Simulation summary

formula  symmetry  system  theory  remark  result  experiment
Ca₂BiBr  I4₁/amd  -  r²SCAN  -  V/N 32.5 A^3/atom  -
Os₂B₃  P6₃/mmc  dilute Re impurity  r²SCAN  -  Os-site substitutional solution enthalpy of Re -1.36 eV; ΔH_sol(Re on Os site) at saturation -0.02 eV; ΔV per Re-for-Os substitution 0.0 Å³  -
RbKO  F4̄3m  -  HSE  -  calculated minimum direct energy gap 3.49 eV; calculated SOC-corrected band gap 2.86 eV  -
Mg₅TeSe₃S  R3m  -  r2SCAN+rVV10  -  E_f -1.39 eV/atom  -
LiTaWO6  P-421m  -  r²SCAN  -  E_f -2.67 eV/atom  -
Mn₄SnGe  P4/nmm  -  r²SCAN  -  bulk modulus B 78 GPa  -
Cs₃Sc₈Zr₄O₈N₈  R3̄m  -  r2SCAN+rVV10  -  total density of states (TDOS) at EF 0.128 per eV per atom  -
CuHgTeBr  Pmma  H interstitial  the study of a defect (r2SCAN, against HSE06's band edges)  -  ΔHf of the defect at EF = E_VBM + Eg/2 in its most favorable growth limit 1.22 eV  -
YP₃N₆  Pa3̄  -  a learned potential, on a structure that the potential relaxed and DFT didn't  -  V_MLIP (MLIP-relaxed geometry, not DFT-relaxed) 11.75 A^3/atom; MLFF formation energy E_form of the MLFF-optimised structure without DFT re-optimisation -0.747 eV/atom; energy relative to competing phases from a machine-learning potential, on a geometry optimized with the potential but not with DFT 135 meV atom⁻¹  -
Ni₂Pt₈Cu₃Zn₂Al  P4/mmm  (1 0 1) surface  r²SCAN  on the NiPt4CuZnAl side of (101), O next to Al and Cu, H to Pt  r2SCAN final-state (FS) energy of H₂O split into neighbouring adsorbates -0.85 eV  -
CeThO4  Cmmm  -  HSE  -  calculated bandgap energy 3.88 eV  -
Mn₄GeSi  P2/m  -  r²SCAN  -  crystallographic density Dx 6.54 g/cm^3; E_compound − E_competing phases 103 meV atom⁻¹; energy of cohesion 3.74 eV/atom; total density of states (TDOS) at EF 0.45 per eV per atom  -
Zr₅Pd₆Sn₉  P222₁  -  r²SCAN  -  bulk modulus B 106 GPa  -
Sc₅As₄Se  Immm  -  r2SCAN+rVV10  -  crystal elongation from the Wulff construction 1.01; flatness of the Wulff polyhedron 1; ⟨γ⟩_Wulff 0.87 J m⁻²; formation energy of a 5 nm nanoparticle -1.539 eV/atom; Wulff crystal sphericity 0.81  -
KPaP₂  R3̄m  -  HSEsol  -  E_f -1.00 eV/atom  -
CaY₂Th₄Se₁₂  P3̄1m  -  r2SCAN+rVV10  -  E_f -2.00 eV/atom  -
BaCaMg₄N₄  P3̄m1  -  DD-r2SCANH with spin-orbit coupling  -  calculated bandgap energy 2.22 eV  -
NaRuO₃  P3̄1c  -  HSE  -  calculated bandgap energy 2.24 eV  -
HfZrCS  P3̄m1  -  r²SCAN  -  rigidity modulus 126 GPa; modulus of elasticity in tension 306 GPa  -
Li₂Al₂TiSi₃O₁₂  P2₁  -  r²SCAN  -  E_compound − E_competing phases 46 meV atom⁻¹; energy of cohesion 6.19 eV/atom  -
LiNd₃CuHf(SO₄)₄(TeO₃)₄  P1  -  r2SCAN+U  -  E_f -2.13 eV/atom  -
Bi₂Se₃  P6₃mc  -  rev-vdW-DF2  -  V/N 29.3 A^3/atom  Bi2Se3 (R-3m): volume 28.38 Å³/atom (diffraction)
DyPdSb  P6₃mc  -  HSE  4f levels left out  calculated bandgap energy 0.00 eV  -
Th₂Ni₁₁Zn₆  R3̄m  -  r²SCAN  -  V/N 13.5 A^3/atom  -
CaAuC₄  P6/mmm  -  r²SCAN  -  E_f -0.23 eV/atom  -
Li₁₅Hf₈N₁₆  P3m1  -  r²SCAN  -  total magnetic moment per atom 0.00 μB per atom  -
KNaZnB₂O₅  P1̄  -  r²SCAN  -  V/N 12.5 A^3/atom  -
ZrW₃Zn  P4mm  (0 0 1) surface  RPBE  -  RPBE ΔE_ads(*H) -0.63 eV; RPBE ΔE_ads(*N) -3.15 eV; hydrogen adsorption energy minus nitrogen adsorption energy calculated with the RPBE functional 2.52 eV  -
Sr₂IrGa₃  P6̄m2  -  r²SCAN  -  crystallographic density Dx 6.46 g/cm^3; E_compound − E_competing phases 31 meV atom⁻¹; energy of cohesion 3.77 eV/atom; total density of states (TDOS) at EF 0.41 per eV per atom  -
CaBiO(CO₃)F  Pcca  -  HSE  -  calculated minimum direct energy gap 4.04 eV  -
Lu₇Pt₁₆Cu₈Be  Cm  -  r²SCAN  -  total magnetic moment per atom 0.00 μB per atom  -
YPdPt2  P4/mmm  (212) surface  DFT-LDA  -  workfunction 4.43 eV  -